Calculated properties

MACE-MPA-0 (machine-learned potential) run on InPtAl5 in P4/mmm finished: elastic constant C11 = 131.7 GPa, elastic constant C12 = 50.91 GPa, elastic constant C13 = 61.84 GPa, elastic constant C33 = 127.0 GPa, elastic constant C44 = -1.63 GPa
WC run on Mo₆PtAl in Pm3̄ finished: density of states within about 0.2 eV of the Fermi level = 0.652 states/eV per atom
DFT-PBEsol run on SrCdF4 in I41/a, on the lattice of SrZnF4 (remark: without LO-TO splitting) finished: top optical phonon = 390 cm-1
BEEF-vdW run on ordered Cd₀.₅Hg₀.₅O in Pmmn (remark: doubtful: the cell and its end members may not have kept one structure) finished: energy of mixing from HgO and CdO in the Pnma structure = 68.62 meV/atom
HSE06+BSE run on Na3LuCl6 in R3 (remark: doubtful) finished: binding energy of the lowest direct exciton = 1.954 eV, energy of the lowest bright exciton = 5.009 eV, refractive index at 589 nm with excitons = 1.786
DFT (LDA) run on HfInSeS in R3m finished: density of states within about 0.2 eV of the Fermi level = 0.426 states/eV per atom, mean Fermi velocity = 4.953 10⁵ m/s
DFT-HSE06 run on ordered Sc₀.₅Ga₀.₅N in Cm finished: lowest optical phonon at the zone centre (negative if imaginary) = 137.1 cm⁻¹
rSCAN run on ordered BeSe₀.₅Te₀.₅ in I4̄2d finished: computed smallest direct gap = 2.605 eV
rVV10 run on LaCl₂I in R3̄m (remark: without LO-TO splitting) finished: top optical phonon = 252 cm-1
DFT-r2SCAN run on Rb2InBiIBr5 in P1 finished: bulk modulus = 13 GPa
PET-MAD-S 1.6 (machine-learned potential) run on Li₄RaSb₂ in R3̄m, (0001) in-plane biaxial strain of +1%, no out-of-plane cell relaxation finished: energy relative to the unstrained cell = 1.151 meV/atom, mean in-plane stress, positive in tension = 0.696 GPa
DFT (LDA) run on BaSrAu₂Sn in C2 finished: density of states within about 0.4 eV of the Fermi level = 0.413 states/eV per atom
PET-OMat-S+D3(BJ) (machine-learned potential) run on Bi₃S₃O₂ in I4/mmm, under biaxial strain of +2.4% in the (001) plane finished: lowest optical phonon at the zone centre (negative if imaginary) = 10.10 cm⁻¹
DFT-PBEsol run on HfPt5 in Cmmm finished: density of states within about 0.2 eV of the Fermi level = 0.726 states/eV per atom, shear modulus (Hill average) = 96.76 GPa, Young's modulus (Hill average) = 258.3 GPa, Poisson's ratio (Hill average) = 0.335, longitudinal speed of sound in a polycrystal = 4.362 km/s, transverse speed of sound in a polycrystal = 2.174 km/s
PBEsol+DMFT run on ordered W₀.₅Mo₀.₅SSe in P6̄m2 finished: largest lasting moment of a d shell in the paramagnet = 0.036 μB, largest instantaneous moment of a d shell = 1.747 μB
MACE-MPA-0 (machine-learned potential) run on BaSrNi2Ru2Ge4 in C222 finished: volume = 20.3 Å³/atom
PBEsol+DMFT run on K₂TlVSe₄ in I4̄2m finished: largest lasting moment of a d shell in the paramagnet = 0.000 μB, largest instantaneous moment of a d shell = 1.743 μB
DFT-PBEsol run on RbCdSbBr₃Cl₃ in P1 (remark: doubtful) finished: mean electron mass = 1.08 m_e
DFT-r2SCAN run on K₂NbAsO₆ in Fm3̄m (remark: without LO-TO splitting) finished: top optical phonon = 849 cm-1
PBEsol+DMFT run on RuAl₅ in I4/mcm finished: largest lasting moment of a d shell in the paramagnet = 0.062 μB, largest instantaneous moment of a d shell = 1.353 μB, mass enhancement of the quasiparticles = 1.029
PBEsol+DMFT run on TiAlSe in P4/nmm, same cell size and shape as ZrAlSe finished: largest lasting moment of a d shell in the paramagnet = 0.254 μB, largest instantaneous moment of a d shell = 1.623 μB, mass enhancement of the quasiparticles = 1.215
DFT-r2SCAN run on ZnN₆ in C2, (001) in-plane biaxial strain of -2.4%, no out-of-plane cell relaxation finished: computed band gap = 3.79 eV
PBEsol+U+D3(BJ) run on Ba2BiSbO6 in R-3 finished: volume = 15.2 Å³/atom; vs measured: volume 15.66 Å³/atom (diffraction)
MACE-MPA-0 (machine-learned potential) run on Rb₂SeCl₄IBr in I4mm, shear strain of +1.5% between the [100] and [001] directions (remark: doubtful: the cells may differ in a second way, such as a distortion that only some of them made, so their differences needn't come from the stated change) finished: energy relative to the unstrained cell = -2.360 meV/atom, shear stress = 0.004 GPa